Computed values

At the DFT (r2SCAN) level, a (010) slab of PdTeSe (P21/m) (11.7 Å thick film) shows a mean nearest-neighbour (NN) spacing of 2.527 Å, a film thickness (nucleus to nucleus) of 9.996 Å and a shortest interatomic distance of 2.416 Å.

According to DFT (PBEsol), a (100) slab of FeNi (P4/nmm) (4.9 Å thick film) has a mean nearest-neighbour (NN) spacing of 2.404 Å, a film thickness (nucleus to nucleus) of 3.534 Å and a shortest interatomic distance of 2.398 Å.

According to HSE06+D3(BJ), an isolated sheet of FeMnS2 (P-4m2) (2-layer) (remark: doubtful) has a work function of 5.77 eV.

At the vdW-DF3-opt2 level, a neutral Sb vacancy (site 2 of 5) in Ga6PSb5 (Pm) (24-atom cell, from the pure elements) (remark: doubtful: it includes the strain energy of another functional's geometry) shows a formation energy of 2.23 eV.

At the r2SCAN+D3(BJ) level, 2H-tin disulfide (P-3m1) (remark: doubtful) shows a directionally averaged hole effective mass (harmonic mean) of 1.068 m_e.

At the hybrid DFT (HSE06) level, trititanium aluminide (P63/mmc) shows a cell volume per atom of 16.4 Å³ per atom. In the lab, it shows a volume of 16.72 Å³/atom (300 K, diffraction).

According to DFT (r2SCAN), BiPd6Zr (P4/mmm) has an electronic density of states near the Fermi level (within about 0.4 eV) of 0.411 states/eV per atom.

At the BEEF-vdW level, a (010) slab of AlCs6Sb3 (P21/m) (12.9 Å thick film) (remark: doubtful: it includes the strain energy of another functional's geometry) shows a surface formation energy of 0.25 J/m^2.